DFT results

| Formula | Space group | Case | Theory | Remark | Result | measured |
|---|---|---|---|---|---|---|
| orthorhombic ZrSeTe | No. 24 | +0.5% strain applied along the [010] axis | DFT (PBEsol) | - | median photon energy of the optical transitions 3.209 eV; energy relative to the unstrained structure 0.043 meV per atom; applied uniaxial stress (σ > 0 for tension) 0.077 GPa | - |
| monoclinic HfTaNb4B8 | No. 12 | +0.75% isotropic strain within the (001) plane | DFT (PBEsol) | - | electronic density of states near the Fermi level (within about 0.4 eV) 0.251 states/eV per atom; energy relative to the unstrained structure 2.412 meV per atom; ⟨σ_∥⟩ (tension positive) 5.013 GPa | - |
| 3R-TaSe2 | - | - | rev-vdW-DF2 | - | volume 22.2 A^3/atom | TaSe2 (P63/mmc): volume = 21.75 Å³/atom (diffraction) |
| Rh2Ni3 | Immm | +1.5% biaxial strain in the (001) plane, other dimensions held | DFT (PBEsol) | doubtful | total magnetic moment per atom 0.45 μB/atom | - |
| tetragonal C2HgN2 | No. 122 | - | HSE06+D3 | - | lattice constant a 9.640 angstrom; length of lattice vector c 8.994 angstrom; theoretical density 4.015 g/cm^3; nearest-neighbor distance averaged over all atoms 1.332 angstrom; shortest N nearest-neighbour distance 1.155 angstrom; distance from N to its farthest first-shell neighbor 1.155 angstrom | a = 9.693, c = 8.896 Å (single crystal), density = 4 g/cm³ |
| rhombohedral BaSrSbCl | No. 160 | - | r2SCAN meta-GGA | - | volume 37.6 A^3/atom | - |
| tetragonal MgBeSi2As4 | No. 82 | - | LAK | - | hole effective mass m_h* harmonically averaged over directions 0.285 mₑ | - |
| trigonal ZrPt2S3Se3 | No. 156 | - | rVV10 | - | ΔE_f -0.71 eV per atom | - |
| orthorhombic ZrTi3Si2 | No. 42 | - | r2SCAN-L | - | computed electronic band gap 0.00 eV | - |
| orthorhombic MnW5 | No. 65 | opposite spins on successive (010) layers | DFT (PBEsol) | - | electronic density of states near the Fermi level (within about 0.4 eV) 0.789 states/eV per atom; largest atomic spin magnetic moment 1.370 μ_B; ΔE vs. FM start 16.71 meV per Mn atom | - |
| hexagonal FeIr3 | No. 194 | at the lattice parameters of WIr3 | r2SCAN meta-GGA | - | total magnetic moment per atom 0.86 μB/atom | - |
| cubic Ni2CoGe | No. 216 | - | RPA@PBEsol | doubtful: it includes the strain energy of another functional's geometry | ΔE_f -0.09 eV per atom | - |
| orthorhombic La2YBiO4Te2 | No. 38 | - | SevenNet-l3i5 (machine-learned potential) | - | ΔE_f -2.47 eV per atom | - |
| CdCl2-type CoCl2 | - | - | optB88-vdW | - | total magnetic moment per atom 1.00 μB/atom | - |
| WMoRuNi | Pmm2 | - | DFT (PBEsol) | - | frequency of the lowest Γ-point optical mode (negative values denote imaginary frequencies) 74.70 cm-1 | - |
| orthorhombic Nb11Ta | No. 65 | - | r2SCAN meta-GGA | - | bulk modulus B_0 178 GPa | - |
| tetragonal Y2OsPt3Si4 | No. 115 | - | HISS+SOC | - | computed electronic band gap 0.00 eV | - |
| TiMo2S8 | P-3m1 | on the lattice of ZrMo2S8 | r2SCAN+D3(BJ) | doubtful: the result may have an error that comes from the set-up or the analysis | electron effective mass 1.43 mₑ | - |
| hexagonal HfFe6Ge6 | No. 191 | -0.8% isotropic strain within the (10-10) plane | BLYP | - | electronic density of states near the Fermi level (within about 0.4 eV) 0.972 states/eV per atom; spin polarization P close to the Fermi level -33.93 %; largest atomic spin magnetic moment 1.521 μ_B | HfFe6Ge6 (P6/mmm): ordered moment = 1.9 μB (for Fe, at a low temperature, by neutron diffraction, on a powder) |
| tetragonal VRuCoGa | No. 99 | - | r2SCAN meta-GGA | - | ΔE_f -0.35 eV per atom | - |
| hexagonal La2AuCdSi2 | No. 187 | - | r2SCAN meta-GGA | - | theoretical density 7.328 g/cm^3; nearest-neighbor distance averaged over all atoms 2.786 angstrom; lattice constant a 4.405 angstrom; length of lattice vector c 8.677 angstrom; average Cd-site bond length (3 nearest neighbors) 2.543 angstrom | - |
| ScPt5In2 | I4/mmm | -1.5% biaxial strain in the (001) plane | PET-OMAD-S (machine-learned potential) | - | energy relative to the unstrained structure 5.049 meV per atom; ⟨σ_∥⟩ (tension positive) -3.463 GPa | - |
| cubic Kr | No. 225 | under an applied pressure of 4 GPa | CHGNet 0.3.0+D3(BJ) (machine-learned potential) | - | polycrystalline shear modulus in the Voigt-Reuss-Hill approximation 3.69 GPa; isotropic Young's modulus in the Voigt–Reuss–Hill (VRH) scheme 10.27 GPa; stiffness matrix element C11 19.19 GPa; stiffness matrix element C12 14.45 GPa; stiffness matrix element C44 4.96 GPa; Poisson's ratio (Voigt–Reuss–Hill average) 0.393 | - |
| tetragonal Pt3Cu5 | No. 99 | - | SevenNet-l3i5 (machine-learned potential) | - | ΔE_f -0.12 eV per atom | - |